Computed values

A sheet of TaWS3Se (Cm) (3 layers) was studied in HSE06+D3(BJ), where its electronic density of states near the Fermi level (within about 0.2 eV) equals 0.317 states/eV per atom.
Within DFT-PBEsol, an In dopant on a Cu site in L10 AuCu (1 out of 16) (remark: doubtful: it relaxed to a cell whose proportions differ from the given one's by over 8%) is found to have an electronic density of states near the Fermi level (within about 0.4 eV) of 0.304 states/eV per atom.
A Cd dopant on a Mg site in cubic MgRhPdZn (No. 216) (1 out of 8) was studied in DFT-r2SCAN, where its lattice constant a equals 6.117 Å, its avg. dopant–NN distance (8 neighbors) equals 2.683 Å and its per-atom volume change ΔV/V_0 equals 0.841 %.
Within DFT-PBEsol, the neutral Cu vacancy (site 2 of 3) in monoclinic Cu4Te2S (No. 11) (28-atom host supercell) is found to have an electronic density of states near the Fermi level (within about 0.4 eV) of 0.479 states/eV per atom.
Within DFT-PBEsol, a S dopant on a P site in tetragonal YFe2GeP (No. 107) (1 out of 5) is found to have an electronic density of states near the Fermi level (within about 0.4 eV) of 0.642 states/eV per atom.
rhombohedral InAu3Sn3 (No. 148) was studied in DFT-PBEsol, where its calculated electronic band gap equals 0.0 eV.
A neutral interstitial O atom in monoclinic SnGe6STe6 (No. 8) (supercell size: 42 atoms, reference: pure elements) was studied in DFT-r2SCAN, where its defect formation enthalpy ΔH_f equals -0.7 eV.
Within r2SCAN+rVV10, a 2D sheet of monoclinic CoPtSe4 (No. 12) (2-layer slab) is found to have an electronic density of states near the Fermi level (within about 0.2 eV) of 0.545 states/eV per atom.
The neutral In vacancy (next to 4 In and 8 Ti) in orthorhombic Ti5In3 (No. 65) (In-rich limit, 32-atom supercell) was studied in MACE-MPA-0 (machine-learned potential), where its defect formation enthalpy ΔH_f equals 2.0 eV.
Within DFT-r2SCAN, a Sb dopant on a P site (site 3 of 3) in orthorhombic La2Ni4GeP3 (No. 35) (1 out of 9) is found to have a lattice constant a of 5.765 Å, a b-axis lattice constant of 5.788 Å, a unit-cell parameter c of 9.787 Å, an avg. dopant–NN distance (5 neighbors) of 2.601 Å and a per-atom volume change ΔV/V_0 of 2.556 %.
the hexagonal RbZnP(11-20) surface (No. 194) (d_slab = 8.1 Å) was studied in DFT-r2SCAN, where its CBM depth below vacuum equals 1.9 eV.
The neutral Na vacancy (site 1 of 2) in orthorhombic NaPd3Si2 (No. 44) (36-atom host supercell) was studied in DFT-PBEsol, where its electronic density of states near the Fermi level (within about 0.4 eV) equals 0.251 states/eV per atom.
Within PET-OMAD-S (machine-learned potential), the (110) surface of ScZrPtPd (F-43m) (4.6 Å film) is found to have a γ_surf of 1.2 J/m^2.
CrSi2 (Fddd) was studied in DFT-PBEsol, where its V/N equals 12 Å^3/atom. Experiment gives CrSi2 (P6422) a volume of 12.02 Å³/atom (diffraction).
A neutral Te antisite on the Se site (next to 1 Pd, 2 Pt and 1 Te) in monoclinic PtPdTe2Se2 (No. 7) (supercell size: 24 atoms, reference: pure elements) was studied in optPBE-vdW (remark: doubtful: it includes the strain energy of another functional's geometry), where its defect formation enthalpy ΔH_f equals 0.2 eV.
Within DFT-r2SCAN, Cu substituting for Mn in MnFe3Co3Pt (P4mm) (1 in 4) (remark: not the ground state; doubtful: it includes the strain energy of another functional's geometry) is found to have a substitution energy E_sub of 0.5 eV.
Within DFT-PBEsol, orthorhombic Ga4AlPSb4 (No. 44) is found to have a calculated HOMO-LUMO gap of 0.111 eV.
The neutral Os vacancy in tetragonal Cs2OsCl4Br2 (No. 139) (36-atom host supercell) was studied in AM05, where its electronic density of states near the Fermi level (within about 0.4 eV) equals 0.803 states/eV per atom, its near-E_F spin polarization equals -8.31 %, its net spin magnetic moment per cell equals 7.905 μ_B and its highest spin magnetic moment among all atomic sites equals 1.867 μ_B.
the orthorhombic Mg3Au2In(110) surface (No. 26) (d_slab = 11.9 Å) was studied in DFT-PBEsol, where its γ_surf equals 1.1 J/m^2.
A neutral Hf-on-Al antisite (13-fold site) in HfRh2Al5 (I4/mmm) (40-atom cell) was studied in OFR2, where its electronic density of states near the Fermi level (within about 0.4 eV) equals 0.387 states/eV per atom.
monoclinic Ag2HgSnS3Te (No. 8) was studied in DFT-HSE06, where its formation energy equals -0.3 eV atom⁻¹.
Within DFT-PBEsol, the (100) surface of CaRh2Al2 (P4/nmm) (8.5 Å film) is found to have a calculated electronic band gap of 0.0 eV.
the cubic Ta2NbRu(110) surface (No. 225) (d_slab = 11.3 Å) was studied in r2SCAN+SOC, where its work function equals 4.5 eV.
tetragonal Sr2AgAuBi2 (No. 115) was studied in DFT-r2SCAN, where its mass per unit volume equals 8.164 g/cc, its average nearest-neighbor distance ⟨d_NN⟩ equals 3.080 Å, its mean interatomic distance between gold and its 8 nearest neighbouring atoms equals 3.089 Å and its mean interatomic distance between silver and its 8 nearest neighbouring atoms equals 3.103 Å.